{"compound": "Fe2Co3Pd3", "space_group": "Fmmm", "method": "EAM (force field)", "volume [Å³ per atom]": 12.8}
{"compound": "omega-phase Ti", "experimental value": "Ti (P63/mmc): volume = 17.66 Å³/atom (diffraction)", "method": "SevenNet-l3i5 (machine-learned potential)", "volume [Å³ per atom]": 17.0}